HfZr3O8 in C222, +0.75% biaxial strain in the (001) plane by PBE → volume 14.6 Å³/atom
HfZrGe2O8 in P2, -0.5% biaxial strain in the (100) plane by PBEsol → volume 12.1 Å³/atom
B20 manganese monosilicide by PBEsol → volume 11.2 Å³/atom; vs experimental value: volume 11.82 Å³/atom (diffraction)
TiSnNbSe6 in Cm by PBE+D3(BJ) → volume 22.5 Å³/atom
GeSb2Te4 in I-4m2 by MACE-MPA-0 (machine-learned potential) → volume 32.1 Å³/atom
CoVAsP in P3m1, no. 156, at a pressure of 1.5 GPa by PET-OMat-S (machine-learned potential) → volume 13.6 Å³/atom
HgZn3S2Se2 in Amm2 by MACE-MPA-0+D3(BJ) (machine-learned potential) → volume 22.7 Å³/atom
GeZrTi2O8 in I-4m2, no. 119 by MACE-MPA-0 (machine-learned potential) → volume 12.1 Å³/atom
Ba3PBi in P-6m2, no. 187 by PBE+D3(BJ) → volume 48.1 Å³/atom
HfTi3O8 in C2/m, no. 12, -1.6% axial strain in the [001] direction by PET-OMat-S (machine-learned potential) → volume 11.1 Å³/atom
zirconium silicon sulfide (ZrSiS) in P4/nmm, no. 129 by PBEsol → volume 16.6 Å³/atom; vs experimental value: volume 16.86 Å³/atom (diffraction)
defect chalcopyrite mercury thiogallate, biaxially strained by +1.5% in the (001) plane by MACE-MPA-0 (machine-learned potential) → volume 24.2 Å³/atom; vs experimental value: unstrained HgGa2S4 (I-4): volume 22.21 Å³/atom (diffraction)
W3Mo5N8 in Cm, +1% biaxial strain in the (001) plane by r2SCAN → volume 10.3 Å³/atom
Fe5Co4Pd in P4/m, no. 83, -1.6% axial strain in the [110] direction by PET-OMat-S (machine-learned potential) → volume 12.0 Å³/atom
SnPt2S6 in P-3m1, no. 164, biaxially strained by -1% in the (0001) plane by PET-OMat-S+D3(BJ) (machine-learned potential) → volume 18.9 Å³/atom
MgCu2-type ScAl2 by PBE → volume 18.2 Å³/atom
ScB7P8 in Imm2, no. 44 by PBE+D3(BJ) → volume 14.2 Å³/atom
WNb2 in P-3m1, -0.5% biaxial strain in the (0001) plane by PBE → volume 17.3 Å³/atom
ScAuP in P-62m, no. 189 by PET-OMat-S (machine-learned potential) → volume 17.4 Å³/atom
CsCl-type thallium iodide by PBE → volume 39.2 Å³/atom; vs experimental value: volume 36.99 Å³/atom (diffraction)
K2CuLaCl6 in Fm-3m, at 8 GPa by PET-OMAD-S (machine-learned potential) → volume 23.6 Å³/atom
Cs2ZnSeSO6 in R-3m, no. 166, biaxially strained by +1% in the (0001) plane by LDA → volume 15.9 Å³/atom
lithium bismuthate (LiBiO3) in R-3, no. 148 by SevenNet-l3i5 (machine-learned potential) → volume 13.1 Å³/atom
Sr2HfZrO6 in C2/m, no. 12 by SevenNet-l3i5 (machine-learned potential) → volume 14.2 Å³/atom
Ru2Co2Cu3Al7 in P4mm, +1.6% biaxial strain in the (001) plane by PBE → volume 13.1 Å³/atom
Mg2CdZn2O5 in R3m, no. 160, +1.5% axial strain in the [0001] direction by PET-OMAD-S (machine-learned potential) → volume 12.7 Å³/atom
Ga6AlSb3As4 in R3m, no. 160 by PBEsol → volume 25.2 Å³/atom
silicon (Si) in I-43m, no. 217, at a pressure of 2 GPa by PET-OMAD-S (machine-learned potential) → volume 21.5 Å³/atom; vs experimental value: Si (Fd-3m) at ambient pressure: volume 20.02 Å³/atom (diffraction)
CoPdSi4 in R-3m, no. 166 by r2SCAN → volume 14.1 Å³/atom
WSSe in P-6m2, no. 187 by rev-vdW-DF2 → volume 19.5 Å³/atom
V2WMoS8 in Pmm2, no. 25, biaxially strained by +0.8% in the (010) plane by PBE+D3(BJ) → volume 17.1 Å³/atom
HfNbCN in R3m, no. 160, -1.5% axial strain in the [0001] direction by RPBE → volume 11.7 Å³/atom